Crystal  Space group  Case  Functional  Remark  Result  experiment
AgTl3P2Se2  P-4m2  at the lattice parameters of AgIn3P2Se2  HSE06  doubtful: the run may have ended in a false, metastable or unconverged electronic or spin state  calculated smallest direct gap 0.161 eV  -
Y3CuPbS7  P63  -  GGA-PBEsol  -  calculated smallest direct gap 0.537 eV  -
MgZn3Se4  P-4m2  on the lattice of MgZn3S4  GW (G0W0 from HSE06)  -  calculated smallest direct gap 3.920 eV  -
geikielite (MgTiO3)  R-3  +2% biaxial strain in the (11-20) plane  BEEF-vdW  -  calculated smallest direct gap 3.427 eV  unstrained MgTiO3 (R-3): band gap 3.7 eV (298 K)
Mg2Cd3ZnO6  C2  -  DD-RSH-CAM  -  calculated smallest direct gap 4.045 eV  -
LiSi2P3  Imm2  +1.5% [001]/[100] shear strain  r²SCAN  -  calculated smallest direct gap 0.365 eV  -
GaAl2N3  I4/mmm  at 10 GPa  HLE17  -  calculated smallest direct gap 4.229 eV  GaAl2N3 (alloy, P63mc): band gap 4.87 eV (film, optical transmittance and reflectance)
rock-salt magnesium telluride  -  +0.5% (001) biaxial strain  r2SCANh  -  calculated smallest direct gap 3.272 eV  unstrained MgTe (F-43m): band gap 3.67 eV (2 K)
HfO2  Pca21  -3% biaxial strain in the (001) plane  LDA  -  calculated smallest direct gap 4.340 eV  unstrained HfO2 (monoclinic, P21/c): smallest direct gap 5.61 eV (powder, 300 K, diffuse reflectance)
LiInSSe  I212121  uniaxial strain ε = +3% along [100]  HISS  -  calculated smallest direct gap 3.300 eV  -
Mg2SSe  R-3m  +0.5% (0001) biaxial strain  HSE06  -  calculated smallest direct gap 3.700 eV; energy relative to the unstrained cell 0.399 meV/atom; mean in-plane stress, positive in tension 0.795 GPa  -
Ta2O5  Cmmm  at 4.5 GPa  HLE17  -  calculated smallest direct gap 2.873 eV  Ta2O5 (Amm2) at ambient pressure: band gap 4.0 eV (powder, diffuse reflectance)
Cu2In2S3Te  C2  +1.2% [100]/[010] shear strain  HSE06  -  calculated smallest direct gap 1.159 eV; energy relative to the unstrained cell 0.377 meV/atom; shear stress 0.430 GPa  -
magnesium germanium nitride (MgGeN2)  R3m  uniaxial strain ε = -0.5% along [0001]  r2SCAN50  -  calculated smallest direct gap 4.689 eV; energy relative to the unstrained cell 0.343 meV/atom; uniaxial stress, positive in tension -1.680 GPa  MgGeN2 (Pna21): band gap 4.28 eV (film, optical transmittance)
In2GaAlAs3P  Cm  -1% biaxial strain in the (001) plane  PBEsol+D3(BJ)  -  calculated smallest direct gap 0.540 eV  -
CdZn3S3Te  Cm  uniaxial strain ε = +1.5% along [100]  revPBE0  -  calculated smallest direct gap 1.865 eV; energy relative to the unstrained cell 1.111 meV/atom; uniaxial stress, positive in tension 1.009 GPa  -